{"compound": "rutile GeO₂", "space_group": "P4₂/mnm", "system": "-1% (001) biaxial strain", "method": "PBEsol", "atomic volume [A^3/atom]": 9.3, "experiment": "unstrained GeO2 (P42/mnm): volume 9.26 Å³/atom (diffraction)"}
{"compound": "NaSi2N3", "space_group": "Cmc21", "system": "-0.8% uniaxial strain along [010]", "method": "PET-OMAD-S (machine-learned potential)", "atomic volume [A^3/atom]": 10.6, "experiment": "unstrained NaSi2N3 (Cmc21): volume 10.59 Å³/atom (293 K, diffraction)"}
{"compound": "TiSi₂O₆", "space_group": "C222", "method": "RPBE", "theoretical energy gap [eV]": 4.28}
{"compound": "HgSnPbS₃", "space_group": "I4mm", "method": "PBEsol", "average DOS within approximately ±0.2 eV of the Fermi level [states/eV per atom]": 0.139}
{"compound": "1T-PtSe₂", "space_group": "P3̄m1", "system": "-1% (0001) biaxial strain", "method": "vdW-DF-cx", "average DOS within approximately ±0.2 eV of the Fermi level [states/eV per atom]": 0.214, "strain energy [meV per atom]": 2.107, "average in-plane stress (tensile positive) [GPa]": -1.654}
{"compound": "CuCoTi₂", "space_group": "P4/mmm", "method": "PET-OMat-S (machine-learned potential)", "atomic volume [A^3/atom]": 13.8}
{"compound": "PbO", "space_group": "P4/nmm", "method": "rVV10", "density ρ [g/cm3]": 8.916, "average nearest-neighbor distance [Å]": 2.364, "lattice parameter a [Å]": 4.081, "lattice constant c [Å]": 4.992, "average distance from the Pb site to its 4 nearest neighbors [Å]": 2.364, "experiment": "density 9.3 g/cm³ (litharge (tetragonal)), a = 3.99 Å (red, tetragonal, X-ray diffraction)"}
{"compound": "AlInPAs", "space_group": "P3m1", "method": "r2SCAN", "theoretical energy gap [eV]": 1.14}
{"compound": "NiTi2S2Se2", "space_group": "Cm", "system": "-3% uniaxial strain along [100], other dimensions held", "method": "PBE", "average DOS within approximately ±0.2 eV of the Fermi level [states/eV per atom]": 0.373}
{"compound": "BaZrO2Se", "space_group": "P4/mmm", "method": "PBE", "enthalpy of formation [eV per atom]": -2.51}
{"compound": "AlGa₂P₃", "space_group": "P3m1", "system": "-0.5% (112̄0) biaxial strain", "method": "PBE", "lattice parameter a [Å]": 3.881, "lattice constant c [Å]": 9.485, "density ρ [g/cm3]": 3.467, "average nearest-neighbor distance [Å]": 2.373, "distance from gallium to the closest atom in its first coordination shell [Å]": 2.373, "longest Ga–neighbour distance in the first coordination sphere [Å]": 2.383}
{"compound": "InY₂N₃", "space_group": "C2/m", "method": "MACE-MPA-0+D3(BJ) (machine-learned potential)", "polycrystalline shear modulus in the Voigt-Reuss-Hill approximation [GPa]": 97.59, "modulus of elasticity (Hill average) [GPa]": 243.4, "frequency of the highest optical mode at Γ in the computed cell [cm⁻¹]": 542.9, "ΔE relative to the Immm configuration [meV per atom]": -14.00, "ν_VRH": 0.247, "polycrystalline longitudinal elastic wave velocity v_l [km s⁻¹]": 6.582}
{"compound": "Cd3SeTe2", "space_group": "Cm", "system": "-0.5% uniaxial strain along [001]", "method": "PBE", "m_e* [m_0]": 0.06}
{"compound": "hexagonal Na₃Sb", "system": "with the lattice vectors of Na₃Bi", "method": "HSE06", "theoretical E_g (direct) [eV]": 0.821, "experiment": "Na3Sb (hexagonal, P63/mmc): band gap 1.1 eV (n-type photocathode)"}
{"compound": "B12PbSn", "space_group": "P4/mmm", "system": "at 3 GPa", "method": "PBE", "theoretical energy gap [eV]": 0.85}
{"compound": "Al₄P₃As", "space_group": "Amm2", "method": "GFN1-xTB (tight binding)", "lowest zone-center optical phonon frequency (negative if imaginary) [cm⁻¹]": 68.58}
{"compound": "AuAgIn3", "space_group": "C2", "method": "MACE-MPA-0 (machine-learned potential)", "bulk modulus K [GPa]": 42}
{"compound": "HgPbTe₂", "space_group": "R3m", "method": "PBE+D3", "m_e* [m_0]": 0.26}
{"compound": "Li2CdPb", "space_group": "Fm-3m", "method": "PBEsol", "average DOS within approximately ±0.2 eV of the Fermi level [states/eV per atom]": 0.325, "⟨v_F⟩ [10⁵ m/s]": 10.60}
{"compound": "HgLi", "space_group": "R3̄m", "method": "PBEsol", "average DOS within approximately ±0.2 eV of the Fermi level [states/eV per atom]": 0.320}
{"compound": "KAlSiO4", "space_group": "P31c", "system": "-3% biaxial strain in the (0001) plane", "method": "LDA", "m_e* [m_0]": 0.48}
{"compound": "ZrSrO₃", "space_group": "Pm3̄m", "system": "under an applied pressure of 5 GPa", "method": "PBE", "remark": "without LO-TO splitting", "maximum zone-center phonon frequency (no LO-TO splitting) [cm⁻¹]": 582}
{"compound": "rock-salt MgSe", "method": "r2SCAN", "ν_VRH": 0.217, "polycrystalline longitudinal elastic wave velocity v_l [km s⁻¹]": 5.560, "transverse wave speed c_T in a polycrystalline solid [km s⁻¹]": 3.342, "θ_D^el [K]": 402.8}
{"compound": "Cd2BiBr", "space_group": "P-6m2", "method": "PBE", "Fermi-level density of states [states/eV per atom]": 0.490, "⟨v_F⟩ [10⁵ m/s]": 5.495}